r²SCAN+D4 predicts that monoclinic H3IO3·H2O (space group P2_1, No. 4) has a volume per atom of 12 Å³/atom.
at 0 K, r²SCAN gives monoclinic MgZn3Ti2O8 (space group Cc, No. 9) a largest clamped electro-optic coefficient of 58.11 pm/V, a constant-strain EO figure of merit n³r in the most favorable direction of 642.2 pm/V and a maximum clamped n³r/ε (ε along the applied field) of 5.99 pm/V.
G0W0 from r²SCAN (with r²SCAN's spin-orbit coupling added) predicts that orthorhombic TlAuO2 (space group Cmcm, No. 63) has a computed E_g^dir (G0W0+SOC) of 2.56 eV and a lowest direct bandgap relative to the fundamental bandgap (one-shot GW with spin-orbit interaction) of 0.30 eV.
DFT-HSE06 gives orthorhombic SrPb2F6 (space group Immm, No. 71) an electronic contribution to the dielectric constant of 2.70, a lowest optical phonon frequency of 46 cm^-1 and a highest vibrational frequency of 347 cm^-1.
DFT-r2SCAN predicts that hexagonal Mg2AlB6 (space group P6/mmm, No. 191) has a volume per atom of 9 Å³/atom.
DFT-r2SCAN gives tetragonal KSrBiIBr (space group P4/nmm, No. 129) a lowest of the three principal plasma energies of 0.00 eV, a solar absorptance of a flat surface of 50 %, a Q_LSP (−ε′/ε″) at 1064 nm of 6.52, a power reflection coefficient at 1064 nm of 68 % and a reflectance difference between polarizations at 1064 nm of 77 points.
G0W0 with spin-orbit coupling predicts that tetragonal BaAl2Se4 (space group P4/nbm, No. 125) has a computed band-gap energy of 4.7 eV.
an independent-particle absorption spectrum with spin-orbit coupling (PBE, with HSE06's shift) gives rhombohedral TlLu(SO4)2 (space group R-3, No. 148) (gap: HSE06, wavelength: 589, thickness: 500) a computed optical absorption edge minus bandgap (with SOC) of 0.61 eV, a polarization-dependent absorption edge shift including spin-orbit effects of 0.03 eV, a linear absorption coefficient at a wavelength of 589 nm including spin-orbit effects of 0.00 per μm, a solar cell efficiency limit η_max at 500 nm absorber thickness including spin-orbit interaction of 0.0 %, a SOC-included refractive index at a wavelength of 589 nm of 1.79 and a Δn (589 nm, with SOC) of 0.001.
DFT-HSE06 gives tetragonal BrCl (space group P4_122, No. 91) a computed smallest direct band-gap energy E_g,dir of 2.89 eV.
DFT-r2SCAN gives orthorhombic VCoB2 (space group Pnma, No. 62) a ΔH_f of -0.5 eV/atom.
DFT-r2SCAN gives monoclinic ZrTaN3 (space group C2/m, No. 12) an electronic contribution to the dielectric constant of 9.97, a lowest optical phonon frequency of -144 cm^-1, a highest Γ-point phonon frequency including LO–TO splitting of 709 cm^-1, a highest principal index of refraction of 3.26 and a maximum principal value of the zirconium Born effective charge tensor of 11.11 e.
DFT-r2SCAN gives orthorhombic AgScS2 (space group Pnma, No. 62) a D_calc of 4.51 g/cm3, a formation energy with respect to competing phases of 16 meV atom⁻¹ and a cohesion energy of 4.61 eV/atom.
DFT-r2SCAN predicts that AlAsO4 (space group I-4) has a volume per atom of 16 Å³/atom. In the lab, AlAsO4 (P3121) shows a volume of 13.68 Å³/atom (diffraction).
DFT-PBEsol predicts that Mg2RhAl (space group F-43m) has a volume per atom of 16 Å³/atom.
DFT-PBE gives cubic Li2PdZn (space group F-43m, No. 216) a magnetization M of 0.0 μB/atom.
crystal optics for second-harmonic generation (r²SCAN's bands, shifted to HSE06's gap) predicts that RbCaRhH6 (space group R3m) (wavelength: 1064) has a walk-off angle along the optimal phase-matching direction at 1064 nm of 5.0 degrees, a birefringence value (Δn) at λ = 1064 nm of 0.147 and a shortest phase-matched second-harmonic wavelength of 297 nm.